K2PdCl6 (Fm-3m): theory against experiment

### Lattice constant a
| source | value | notes |
|---|---|---|
| DFT-PBE | 9.951 Å | calculated |
| lab | 9.76 Å | cubic |
| lab | 9.74 Å | K2PtCl6 type |
| lab | 9.637 Å | diffraction |

### Formation energy
| source | value | notes |
|---|---|---|
| DFT-PBE | -1.203 eV/atom | calculated |
| DFT-HSE06 | -1.249 eV/atom | calculated |
| lab | -1187 kJ/mol, or -1.367 eV/atom | formation enthalpy, single crystal, 298 K |
| lab | -277 kcal/mol, or -1.33 eV/atom | formation enthalpy |

### Volume
| source | value | notes |
|---|---|---|
| DFT-HSE06 | 26.83 Å³/atom | calculated |
| SevenNet-0+D3(BJ) (machine-learned potential) | 24.9 Å³/atom | calculated |
| DFT-PBE | 27.41 Å³/atom | calculated |
| PET-OMat-S+D3(BJ) (machine-learned potential) | 25.18 Å³/atom | calculated |
| lab | 24.86 Å³/atom | diffraction |